First-principles data

formula	space group	system	functional	theoretical band gap [eV]	experimental value
ZnSn3O4	P4mm	-	DFT-HSE06	0.99	-
cubic perovskite BaNbO3	Pm-3m	+0.5% biaxial strain in the (111) plane	DFT-r2SCAN	0.00	-
monoclinic ordered Ag2GeS2Te0.5Se0.5	Cm	+1% biaxial strain in the (001) plane	GW (G0W0@r2SCAN)	1.30	-
monoclinic Zr4FeNiBi2	Pm	-	rVV10	0.00	-
trigonal PbHg2Te3	P-3m1	at 3 GPa	DFT-HSE06	0.00	-
trigonal Co5Pd	P-3m1	-	DFT-HSE06	0.00	-
monoclinic Al8C2S7O	Cm	-	GLLB-SC	3.99	-
orthorhombic Ga2AlP2As	Pmm2	-	DFT-HSE06	1.99	-
GeIn2S2Te2	Pmm2	at 0.5 GPa	r2SCAN+D3(BJ)	0.00	-
rhombohedral P	-	+1% uniaxial strain along [1-100]	PBEsol+D3(BJ)	0.00	unstrained P (orthorhombic black phosphorus (A17), Cmce): band gap 0.35 eV
tetragonal ordered CdS0.4Se0.6	I4/mmm	-	MVS	0.92	-
Mg2SnS4	I-42m	-	DFT-HSE06	3.69	Mg2SnS4 (orthorhombic, Pnma): band gap 2.05 eV (approximate)